Simulation summary

When ZnAl2S4 (wurtzite, P63mc) is measured, the density is 2.65 g/cm³ (experimental density). r²SCAN predicts that ZnAl<sub>2</sub>S<sub>4</sub> (zinc thioaluminate) (P1, triclinic) has a mass density of 2.46 g/cc, an energy relative to competing phases of 124 meV atom⁻¹ and a cohesive energy of the solid of 4.00 eV/atom.
r2SCAN+U fit to orders gives FeF<sub>4</sub> (iron tetrafluoride) (Fdd2, orthorhombic) (transition: Néel) a T_N^MF (total-energy mapping) of 40 K, a Curie-Weiss temperature from energy mapping of -42 K, a width of the magnon spectrum from mapping the energies of magnetic orders onto a spin model of 6 meV and a spin-wave velocity v<sub>sw</sub> from exchange constants fitted to different magnetic orders of 1.9 km s⁻¹.
r2SCAN+U gives Cu2MnTiO6 (P2/m) a ΔH<sub>f</sub> of -1.85 eV/atom.
When LaAl2 (Fd-3m) is measured, the density is 4.74 g/cm³ (X-ray density). r²SCAN gives LaAl<sub>2</sub> (lanthanum dialuminide) (I4<sub>1</sub>/amd, tetragonal) a mass density of 4.15 g/cc, an energy relative to competing phases of 37 meV atom⁻¹, a cohesive energy of the solid of 4.21 eV/atom and a density of states at the Fermi level of 0.71 per eV per atom.
r²SCAN gives MgZrCu<sub>4</sub> (F-43m, cubic) a bulk modulus K of 128 GPa.
r²SCAN predicts that Li<sub>3</sub>NbO<sub>4</sub> (lithium orthoniobate) (P-1, triclinic) has a shear modulus μ of 31 GPa and a modulus of elasticity of 78 GPa.
r²SCAN gives LaGaWO<sub>6</sub> (R3, rhombohedral) a V/N of 12.6 A^3/atom.
r²SCAN gives CaAs<sub>2</sub>Se<sub>4</sub> (P4/mmm, tetragonal) a ΔH<sub>f</sub> of -0.61 eV/atom.
HSE gives Sr2La2O5 (Cmce) a ΔH<sub>f</sub> of -3.10 eV/atom.
r2SCAN+rVV10 predicts that MgMo<sub>2</sub>Se<sub>7</sub> (P-3m1, trigonal) has a ΔH<sub>f</sub> of -0.45 eV/atom.
r2SCAN+rVV10 gives Na2BaIn4Bi2Sb2 (R-3m) a shear modulus μ of 18 GPa and a modulus of elasticity of 45 GPa.
r2SCAN+rVV10 gives CuPtMo2S6 (P3m1) a ΔH<sub>f</sub> of -0.70 eV/atom.
AFQMC on cohesion (with the RPA's size correction) gives BeWN<sub>2</sub> (P6<sub>3</sub>mc, hexagonal) an atomisation energy per atom calculated with AFQMC of 6.41 eV/atom and a correlation share of E<sub>coh</sub> of 52 %.
r²SCAN gives NaGdCr<sub>4</sub>S<sub>8</sub> (Pmn2<sub>1</sub>, orthorhombic) a mass density of 4.27 g/cc, an energy relative to competing phases of 9 meV atom⁻¹ and a cohesive energy of the solid of 4.39 eV/atom.
In the lab, GeO2 (P3121) shows a volume of 13.53 Å³/atom (diffraction). r²SCAN predicts that α-quartz germanium dioxide (P3<sub>1</sub>21, trigonal) has a V/N of 13.6 A^3/atom.
r²SCAN predicts that Zr<sub>2</sub>VSi (P4<sub>2</sub>/n, tetragonal) has a ΔH<sub>f</sub> of -0.40 eV/atom.